hexagonal close-packed Ru / PBEsol, at 300 K with vibrations, on the crystal relaxed again in that / volume per atom 13 Å3/atom [observed: volume 13.55 Å³/atom (diffraction)]
alpha-PtZr / PET-OMATPES (a learned potential that was trained on r2SCAN), at its own relaxed structure and not DFT's / ΔH$_f$ -1.2 eV per atom [observed: formation enthalpy -190 kJ/mol]
ZrI3 in Pmmn / vdW-DF-cx / volume per atom 37 Å3/atom [observed: ZrI3 (P63/mcm): volume 37.78 Å³/atom (diffraction)]
K2SO4 in Pnma / r2SCANh / c$_{33}$ 61.2 GPa / c$_{44}$ 13.8 GPa / c$_{66}$ 20.7 GPa
rock salt LiCl / r2SCANh / calculated band-gap energy 8.0 eV [observed: band gap 9.4 eV]
Fe2MnSi in Fm-3m / BEEF-vdW / unit cell dimension a 5.605 Å [observed: a = 5.664 Å (L2_1 full Heusler, 300 K, powder XRD)]
calcite-type VBO3 in R-3c / vdW-DF3-opt2 / volume per atom 9 Å3/atom [observed: volume 8.64 Å³/atom (diffraction)]
Ba6BiB3S12 in P21/c / revPBE (remark: it relaxed far from the starting structure) / volume per atom 28 Å3/atom [observed: volume 25.68 Å³/atom (293 K, diffraction)]
trirutile Ta$_2$NiO$_6$ / optB88-vdW (remark: in its own antiferromagnetic order) / magnetization M 0.0 Bohr magnetons per atom
InGdBa$_2$Te$_5$ in #36 / r2SCAN0 / Gd spin moment 7.07 μ_B
Cs3As in P63cm / HSE06+D3 / ΔH$_f$ -0.4 eV per atom
Al$_2$ZnO$_4$ spinel in #227 / vdW-DF2 / c$_{33}$ 260 GPa / c$_{44}$ 137 GPa / c$_{66}$ 137 GPa [observed: C44 139 GPa (spinel, single crystal, 298 K, Brillouin scattering)]
PtGd in #62 / RPBE / magnetization M 3.6 Bohr magnetons per atom [observed: saturation moment per atom 3.35 μB (polycrystal, 4.2 K, spontaneous magnetization)]
RbClO$_3$ in #160 / rVV10 / volume per atom 17 Å3/atom [observed: volume 17.51 Å³/atom (diffraction)]
tetragonal RbH$_2$PO$_4$ / revPBE+D3 / volume per atom 13 Å3/atom [observed: RbH2PO4 (Fdd2): volume 13.04 Å³/atom (diffraction)]
cristobalite-type BPO$_4$ in #82 / PBE0 / unit cell dimension a 4.392 Å / c-axis length 6.658 Å [observed: a = 4.345, c = 6.641 Å (powder, 295 K, X-ray diffraction)]
fluorite CdF$_2$ in #225 / revPBE / unit cell dimension a 5.549 Å [observed: a = 5.4 Å (fluorite, 298 K)]
B2 IrAl in Pm-3m / AM05 / ΔH$_f$ -0.9 eV per atom [observed: formation enthalpy -185 kJ/mol (give or take 0.018, by direct synthesis calorimetry)]
AuCu3-type Pd$_3$Y / r2SCAN0 / ΔH$_f$ -1.1 eV per atom [observed: formation enthalpy -316 kJ/mol (give or take 0.067, by direct synthesis calorimetry)]
YCsTe$_3$O$_8$ in #148 / HSE06 / calculated minimum vertical gap between the valence and conduction bands 4.78 eV
NiYC$_2$ in #38 / LDA / ΔH$_f$ -0.4 eV per atom
zinc-blende GaSb in F-43m / revPBE / unit cell dimension a 6.264 Å [observed: a = 6.096 Å (zincblende, 298 K)]
AlOCl in #59 / rVV10 / volume per atom 15 Å3/atom [observed: volume 16.71 Å³/atom (diffraction)]
smithsonite (ZnCO$_3$) / PBEsol / ΔH$_f$ -1.5 eV per atom [observed: formation enthalpy -810.7 kJ/mol (298 K)]
HoMnO3 in P63cm / RPBE / unit cell dimension a 6.197 Å / c-axis length 11.555 Å [observed: a = 6.135, c = 11.418 Å (hexagonal, 298 K, synchrotron powder XRD)]
OsO2 in P42/mnm / PET-MAD (a learned potential that was trained on r2SCAN), at its own relaxed structure and not DFT's / volume per atom 11 Å3/atom [observed: volume 10.75 Å³/atom (diffraction)]
Ga$_3$Nb$_5$ in #140 / r2SCAN+D3 / volume per atom 17 Å3/atom [observed: volume 16.78 Å³/atom (diffraction)]
beta-SeCl$_4$ / BEEF-vdW / volume per atom 30 Å3/atom [observed: volume 27.18 Å³/atom (diffraction)]
Gd-211 (CuGd$_2$BaO$_5$), cell and ions relaxed in r2SCAN+U / HSE06 (remark: on the structure from r²SCAN+U, of the electrons alone, at long wavelengths) / optical refractive index 2.08 / birefringence 0.0621
Ni2SiO4 in Fd-3m / HSE06+D3 (remark: D3 may have made this false) / volume per atom 9 Å3/atom [observed: volume 9.30 Å³/atom (293 K, diffraction)]
rock salt KI / LDA / highest vibrational frequency at Γ including longitudinal-transverse optical splitting 146 cm-1 / wavenumber of the LO mode at the zone centre 146 cm-1 [observed: zone-centre LO phonon 139 cm⁻¹ (cubic)]
YAG (Al$_5$Y$_3$O$_{12}$) in #230 / LDA / volume per atom 10 Å3/atom [observed: volume 10.80 Å³/atom (293 K, diffraction)]